Simulation summary

* SrLa2S2F4 in I4/mmm, +1% biaxial strain in the (001) plane, other dimensions held: HISS+SOC theoretical E_g (direct) 3.124 eV, E_strain 2.411 meV/atom, average in-plane stress (σ_xx + σ_yy)/2 (tensile > 0) 2.098 GPa
* LiCd2AlSe4 in I-4, at 8 GPa: HSE theoretical E_g (direct) 3.090 eV
* Ba4Ge3O10 in I4/mmm: SCAN theoretical E_g (direct) 1.281 eV
* Ag2GaBO4 in I-4: HSE theoretical E_g (direct) 2.454 eV
* zinc-blende GaAs in F-43m, +1.5% shear strain between [110] and [001]: DFT-LDA theoretical E_g (direct) 0.390 eV [measured: unstrained GaAs (sphalerite, F-43m): band gap 1.43 eV (at Γ)]
* Al3BN2P2 in P-4m2, +2.4% biaxial strain in the (001) plane, other dimensions held: GGA-PBEsol theoretical E_g (direct) 0.506 eV
* ZnMoO4 in P21/c: HISS theoretical E_g (direct) 6.508 eV [measured: ZnMoO4 (wolframite, P2/c): band gap 3.22 eV]
* MgGa2Se4 in R-3m: HSE06+D3(BJ) theoretical E_g (direct) 1.313 eV [measured: band gap 2.2 eV (290 K, optical absorption)]
* Cd3ZnTe4 in Amm2, -1.5% uniaxial strain along [100]: r²SCAN+rVV10+SOC theoretical E_g (direct) 0.909 eV
* YAlN2 in P3m1, -1.5% biaxial strain in the (10-10) plane, other dimensions held: DD-RSH-CAM theoretical E_g (direct) 3.987 eV
* GaAl3BAs5 in R3m, +1.5% biaxial strain in the (0001) plane, other dimensions held: DD-r²SCANH+SOC theoretical E_g (direct) 0.744 eV
* Be2SnGeBi2As2 in C2: HSE (remark: doubtful) theoretical E_g (direct) 0.355 eV
* Rb2AuH5 in I4mm, +3.6% biaxial strain in the (001) plane: WC theoretical E_g (direct) 1.865 eV
* InAlPAs in R3m, -1% biaxial strain in the (0001) plane: HSE theoretical E_g (direct) 2.115 eV
* La2CaSnO6 in R-3, on the lattice of La2PbSnO6: HSEsol theoretical E_g (direct) 5.258 eV
* CuInGeS4 in I-4, +3% biaxial strain in the (100) plane: r²SCAN theoretical E_g (direct) 1.333 eV